DFT results

According to LDA, TaScH2 (Pmmm) (+1.5% biaxial strain parallel to (001)) has a calculated band gap of 0.0 eV.

According to HSE06, cubic AlP has a calculated band gap of 2.4 eV. In experiments on AlP (F-43m), the band gap is 2.45 eV (300 K, indirect absorption edge).